[r2SCAN+rVV10] NaSbO3 (Fd-3m): volume = 13 Å³ per atom [experiment: volume 13.27 Å³/atom (diffraction)]
[r2SCAN+rVV10] triclinic NbTeCl3 (P-1, No. 2): volume = 27 Å³ per atom